DFT results

According to PBEsol, NbZr₄C₅ in I4/mmm has an electronic density of states near the Fermi level (within about 0.4 eV) of 0.227 states/eV per atom. According to PET-OMAD-S (machine-learned potential), CdGePAs in I2₁2₁2₁ has an isotropic shear modulus μ (Hill approximation) of 30.03 GPa, a polycrystalline Young's modulus (Hill) of 78.09 GPa, a Poisson's ratio (Voigt–Reuss–Hill average) of 0.300, a speed of sound (longitudinal, polycrystalline) of 4.524 km s⁻¹, a polycrystalline shear wave velocity of 2.416 km s⁻¹ and a Θ_D (elastic) of 280.6 K. At the PBEsol+DMFT level, Ga₂Rh₃Mn(11-20) surface in P-3m1 (film thickness 6.3 Å) shows a largest lasting magnetic moment of any d shell in the paramagnetic regime of 4.084 μ_B and a largest instantaneous d-shell moment m_inst of 4.168 μ_B. According to r2SCAN, Co₄RhIr₃(11-20) surface in R3m (film thickness 4.0 Å) (remark: doubtful) has a mean nearest-neighbour distance of 2.405 Å, a slab thickness d between the centres of the outermost atoms of 2.587 Å and a minimum nearest-neighbour distance of 2.158 Å. At the HSEsol level, InNi₂Pu₂ in P4/mbm (remark: not the ground state) shows an electronic density of states near the Fermi level (within about 0.2 eV) of 0.492 states/eV per atom, a spin polarization near E_F of 19.77 % and a largest local spin magnetic moment μ_spin of 4.697 μ_B. At the HSE06 level, Mn at the Co position in GaCoRuZr in F-43m (dopant: Mn, 25%) shows an electronic density of states near the Fermi level (within about 0.4 eV) of 0.227 states/eV per atom, a spin polarization near E_F of 61.30 %, a net magnetic moment of the simulation cell (spin only) of 4.028 μ_B and a largest local spin magnetic moment μ_spin of 3.921 μ_B. At the PET-OMat-S (machine-learned potential) level, a neutral vanadium-on-Ge antisite defect (next to 5 Ge, 3 Mo and 2 V) in MoV₂Ge₆ in C222 (vs. pure elements, 36 atoms/cell) shows an energy of formation of 0.57 eV. At the PBEsol level, a (10-10) film of Al₃IrNb₂ (~9 Å thick, indexed on the ordered crystal's axes) shows an electronic density of states near the Fermi level (within about 0.2 eV) of 0.504 states/eV per atom. According to HSE06, ordered Ba₀.₅Sr₀.₂₅Ca₀.₂₅(11-20) surface in R3m (film thickness 4.2 Å) (remark: doubtful: the cells may differ in a second way, such as a distortion that only some of them made, so their differences needn't come from the stated change) has an electronic density of states near the Fermi level (within about 0.2 eV) of 1.671 states/eV per atom. According to TM, Hf at the Fe position in awaruite (FeNi₃) (on 1 of 8 sublattice sites) (remark: doubtful: it includes the strain energy of another functional's geometry) has an energy of substitution of -0.86 eV. At the HSE06 level, the (001) surface of HfCoGe in Pnma (10.7 Å film) (remark: doubtful: it includes the strain energy of another functional's geometry) shows a specific surface energy of 2.75 J m⁻². According to PBEsol, SrPb3Zr4Se12 in Pm has a volume per atom of 25.7 Å³ per atom. In experiments on bulk GaTaO4 (P2/c), the band gap is 4.61 eV (powder, diffuse reflectance). According to HSE06, the (010) surface of wolframite-type GaTaO4 in P2/c (16.7 Å film) has a calculated electronic band gap of 4.96 eV. According to BEEF-vdW, B at the C position (site 5 of 6) in TiTa₂Si₃C₆ in P3m1 (on 1 of 18 sublattice sites) has an electronic density of states near the Fermi level (within about 0.4 eV) of 0.311 states/eV per atom. According to LDA, a neutral Mn vacancy (site 2 of 2) in NbMn2 in P63/mmc (36-atom cell) has an electronic density of states near the Fermi level (within about 0.4 eV) of 1.432 states/eV per atom. At the rVV10 level, a sheet of Y₂GeCl₂ in R-3m (2 layers thick) shows an E_vac − E_CBM of 4.31 eV. At the r2SCAN level, CrMo₂Nb₃C₅N in Cm (remark: not the ground state) shows a net spin moment of 0.15 μB per atom. According to PBEsol, Nb₂TaKRb₂O₉ in P3m1 has a density of 6.085 g/cm³, a mean nearest-neighbour distance of 2.086 Å, a unit-cell edge length a of 5.698 Å, a cell parameter along the c axis of 6.995 Å, an average distance between Nb and its 3 nearest neighbours of 1.911 Å and an average distance between Ta and its 3 nearest neighbours of 1.911 Å. At the HSEsol level, NiMg₁₁Sr in P-1 shows an electronic density of states near the Fermi level (within about 0.4 eV) of 0.429 states/eV per atom. At the vdW-DF3-opt2 level, a sheet of ZrHfS₂Se₂ in Cm (3 layers thick) shows an IP of 6.02 eV. According to PBEsol, Bi₂Fe in I4/mcm has an electronic density of states near the Fermi level (within about 0.2 eV) of 0.941 states/eV per atom, a spin polarization near E_F of -60.49 %, an isotropic shear modulus μ (Hill approximation) of 26.46 GPa, a polycrystalline Young's modulus (Hill) of 71.32 GPa, an elastic stiffness constant C11 of 117.0 GPa and an elastic stiffness constant C12 of 48.81 GPa. According to HSE06, Hägg carbide χ-Fe₅C₂(001) surface (film thickness 12.2 Å) has a calculated electronic band gap of 0.00 eV. At the PBEsol level, ZrSr₆O₈ in Fm-3m shows a m_e* of 0.65 m_0. According to r2SCAN, Ti₆C₅O(010) surface in C2/m (film thickness 13.6 Å) has a vacuum work function of 3.92 eV.